Computed values

| compound | symmetry | case | theory | remark | result | experimental value |
|---|---|---|---|---|---|---|
| MoPt2-type Pt2V | - | (001) surface, 12.6 Å thick | rev-vdW-DF2 | - | work function 5.45 eV | - |
| KHS | P21/m | (010) surface, 9.7 Å film | PBE | - | calculated smallest direct gap 3.129 eV | - |
| NbTiSi4 | F222 | (110) surface, 4.2 Å thick | rev-vdW-DF2 | doubtful: it includes the strain energy of another functional's geometry | surface energy 2.14 J/m² | - |
| monoclinic Cu2GeS3 | - | (010) surface, 11.2 Å thick | HSEsol | - | calculated smallest direct gap 1.534 eV | bulk Cu2GeS3 (Cc): band gap = 1.59 eV (exciton photoluminescence) |